| formula | space group | case | theory | remark | result | experimental value |
|---|---|---|---|---|---|---|
| CrVO4-type PVO4 | - | - | HSE06 | not the ground state | calculated widest gap in the density of states around EF 2.894 eV; calculated E_LUMO − E_HOMO 2.894 eV; max. atomic spin moment ms 1.886 μ_B | ordered moment 0.8 μB (for V, at 2 K, by neutron diffraction, on a powder) |
| HfGe3O8 | P2/m | neutral O vacancy (site 4 of 4), 48-atom cell | PBEsol | - | calculated widest gap in the density of states around EF 1.345 eV; calculated E_LUMO − E_HOMO 1.345 eV | - |
| antiperovskite Rb3AuO | Pm-3m | Cl substituting for O, 1 in 7 | r2SCAN | - | calculated widest gap in the density of states around EF 0.580 eV; calculated E_LUMO − E_HOMO 0.000 eV | - |
| CdCeCsSe3 | Cmcm, #63 | I(Se) center (4-fold site), substituted fraction x = 1/18 | HSE06 | doubtful | calculated widest gap in the density of states around EF 2.861 eV | undoped CdCeCsSe3 (orthorhombic, Cmcm): band gap 2.4 eV |